| formula | space group | case | method | remark | theoretical lowest direct band-gap energy E_dir [eV] | measured |
|---|---|---|---|---|---|---|
| tetragonal KLiSe | P4/nmm | +1.6% uniaxial strain along [100], other dimensions held | PBEsol | - | 2.533 | - |
| hexagonal ZnO | P63/mmc | - | GW (G0W0 from LDA) | - | 2.214 | ZnO (P63mc): band gap 3.2 eV (bulk) |
| orthorhombic Ag5Cl3I2 | Immm | +1% biaxial strain in the (001) plane | HSE06@PBE | - | 1.871 | - |
| orthorhombic Pb2ZrSnO6 | Pmm2 | - | PBE0@PBE | - | 4.535 | - |
| monoclinic KAuH2O2 | Pm | - | SCAN | doubtful: the gap is so narrow that the bands may be crossed or inverted | 1.030 | - |
| trigonal Se | P3221 | - | LDA (VWN) | - | 1.059 | smallest direct gap 1.95 eV (at an unstated temperature) |
| trigonal Cd2In2O5 | P-3m1 | at 4 GPa | PBE0@PBE | - | 2.440 | - |
| β-NaFeO2-type MgSiN2 | - | +2% uniaxial strain along [100] | HSE06@PBE | - | 5.673 | MgSiN2 (Pna21): smallest direct gap 6.35 eV (film, optical transmittance) |
| tetragonal Ge2CO2 | I-4m2 | -0.5% biaxial strain in the (001) plane | PBE0@PBE | - | 3.514 | - |
| tetragonal Yb2SnTiO6 | P4/mmm | - | PBEsol | 4f levels left out | 2.470 | - |
| anatase HfO2 | I41/amd | +0.5% biaxial strain in the (001) plane | GW (G0W0 from PBEsol) | - | 6.678 | unstrained HfO2 (monoclinic, P21/c): smallest direct gap 5.61 eV (powder, 300 K, diffuse reflectance) |
| La3ScO6 | Cm | - | HSE06 | - | 5.221 | - |